Computed values

Al2RuGa3 in R-3m, on the lattice of Mg2RuGa3 by DFT (LDA) → N(E) within ~0.2 eV of E_F 0.533 states/eV per atom
tetragonal Sr-La-Y-Ru compound SrLa2YRu in P4/mmm by DFT-HSE06 → N(E) within ~0.2 eV of E_F 0.770 states/eV per atom
monoclinic Ag-Cu-Sn compound Ag2CuSn in P2/m, using the Ag2CuAl cell parameters by DFT-HSE06 → N(E) within ~0.2 eV of E_F 0.241 states/eV per atom, Fermi-surface average of v_F 10.81 10⁵ m/s
hexagonal titanium aluminum nitride Ti2AlN in P63/mmc, uniaxial strain ε = -2% along [1-100] by HISS → N(E) within ~0.2 eV of E_F 0.332 states/eV per atom, elastic strain energy 5.668 meV/atom, σ (uniaxial, tension positive) -7.285 GPa
orthorhombic lanthanum manganese silicide LaMnSi2 in Cmcm by HSE12s → N(E) within ~0.2 eV of E_F 0.288 states/eV per atom, spin polarisation near the Fermi level -8.39 %, largest atomic spin magnetic moment 4.369 μ_B [measured: ordered moment = 2.07 μB (for Mn, give or take 0.19, at 2 K, by neutron diffraction, on a powder)]
tetragonal Pt-Au-Zn compound Pt2AuZn3 in P4/mmm, at 1.5 gigapascals by DFT-PBEsol → N(E) within ~0.2 eV of E_F 0.261 states/eV per atom
cubic Hf-Ru-Ir-Tl compound HfRuIrTl in F-43m by r2SCAN+rVV10 → N(E) within ~0.2 eV of E_F 0.149 states/eV per atom
Co2Si in Fm-3m, -1% biaxial strain in the (001) plane by WC → N(E) within ~0.2 eV of E_F 1.505 states/eV per atom, Fermi-surface average of v_F 2.923 10⁵ m/s, spin polarisation near the Fermi level -22.01 %, largest atomic spin magnetic moment 0.155 μ_B
Mg3PtAl3Si2 in P-62m by rVV10 → N(E) within ~0.2 eV of E_F 0.235 states/eV per atom
tetragonal Hf-Zr-Zn compound HfZrZn2 in P4/mmm by DFT-PBEsol → N(E) within ~0.2 eV of E_F 0.260 states/eV per atom, Fermi-surface average of v_F 3.240 10⁵ m/s, Hill shear modulus 53.04 GPa, polycrystalline Young's modulus (Hill) 139.1 GPa, orientationally averaged ρλ figure of merit 52.57 10⁻¹⁶ Ω m², basal-plane ρλ 52.65 10⁻¹⁶ Ω m²
tetragonal Mo-Ni-Cu compound MoNiCu2 in P4mm by r2SCAN+rVV10 → N(E) within ~0.2 eV of E_F 0.656 states/eV per atom, Fermi-surface average of v_F 3.772 10⁵ m/s
orthorhombic CGeSn2 in Fmm2 by DFT-r2SCAN → N(E) within ~0.2 eV of E_F 0.282 states/eV per atom, Fermi-surface average of v_F 8.180 10⁵ m/s